DFT-r2SCAN run on Ni4TiGe3O12 (R-3) finished: enthalpy of formation = -1.78 eV per atom
DFT-HSE06 run on SnTa2O6 (P21/m) finished: theoretical VBM–CBM gap = 3.59 eV
DFT-HSE06 run on Li2MgSn2Se4 (R3m) finished: theoretical VBM–CBM gap = 0.79 eV
r2SCAN0 run on LiSr15(O2)16 (C2) finished: volume per atom = 13.7 Å³/atom
DFT-r2SCAN run on Mg15Te4Se11 (P21) finished: enthalpy of formation = -1.35 eV per atom
r2SCAN+rVV10 run on Sc5N4 (R-3m) finished: net magnetic moment μ = 0.00 μ_B/atom
r2SCAN+rVV10, with faces that a learned potential relaxed and DFT didn't run on SrMgZn3Se5 (P213) finished: nanoparticle formation energy ΔEf at a size of 5 nm, using slab models relaxed only with a machine-learned interatomic potential = -1.068 eV per atom
DFT-r2SCAN run on Ta2RuAu (P4/nmm) finished: enthalpy of formation = -0.24 eV per atom
DFT-r2SCAN run on Mg2AgIn (P4/mmm) finished: net magnetic moment μ = 0.00 μ_B/atom
BEEF-vdW, with faces that a learned potential relaxed and DFT didn't run on gadolinium scandium oxide (GdScO3) (Pnma) finished: nanoparticle formation energy ΔEf at a size of 5 nm, using slab models relaxed only with a machine-learned interatomic potential = -3.382 eV per atom
DFT-r2SCAN run on LaRuIrSi2 (I-4m2) finished: volume per atom = 17.8 Å³/atom
r2SCAN+D4 run on 1T-ZrS2 (P-3m1) finished: incompressibility = 34 GPa [lab value: bulk modulus 32.7 GPa (powder, synchrotron XRD without pressure medium)]
DD-r2SCANH run on CaSc4Al6O16 (C2/m) finished: theoretical VBM–CBM gap = 7.62 eV
r2SCAN+rVV10 run on In2BiTe (R-3m), (01-12) face finished: γ_surf = 0.61 J m-2
r2SCAN+rVV10 run on YSiTe3 (R-3) finished: density = 4.99 g/cm^3, formation energy ΔEcp relative to the most competing phases = 5 meV per atom, cohesive energy per atom = 4.22 eV per atom
r2SCAN+rVV10 run on Cd3TeSeS (P3m1), (11-20) face finished: valence band maximum below the vacuum level = 5.73 eV
DFT-r2SCAN run on MgAl2O4 (P4122) finished: area-averaged γ of the equilibrium crystal shape (ECS) = 1.65 J m-2, percentage area of the main crystallographic form in the equilibrium habit = 61 %, flatness of the Wulff polyhedron = 1, elongation of the equilibrium crystal shape = 1.2, sphericity (Wulff construction) = 0.86, energy of formation for a particle 5 nanometres in size = -3.102 eV per atom [lab value: MgAl2O4 (spinel, Fd-3m): mean surface energy 1.8 J/m² (surface enthalpy, average over faces, derived indirectly, oxide melt solution calorimetry)]
DFT-r2SCAN run on Pr2ScGaO6 (P21/c) finished: enthalpy of formation = -3.33 eV per atom
r2SCAN+rVV10 run on NaSr3AlAs2Se2 (P2/m), (113) face finished: γ_surf = 0.55 J m-2
DFT-r2SCAN run on SrCaLaCu2ZnSi3 (C2/m), (132) surface finished: γ_surf = 0.99 J m-2
DFT-r2SCAN run on Ca3MnN3 (Cmcm) finished: enthalpy of formation = -1.04 eV per atom
r2SCAN+rVV10 run on hafnium fluoride (HfF4) (R3m) finished: volume per atom = 12.3 Å³/atom [lab value: HfF4 (C2/c): volume 11.89 Å³/atom (diffraction)]
DFT-r2SCAN run on delafossite AgScO2, neutral point defect V_O finished: net magnetic moment of the vacancy supercell relative to the pristine supercell = 0.00 Bohr magnetons
DFT-HSE06 run on CaY3ZnInSe8 (Pmc21) finished: theoretical Eg (direct) = 2.71 eV, theoretical band gap in the presence of spin-orbit coupling = 2.52 eV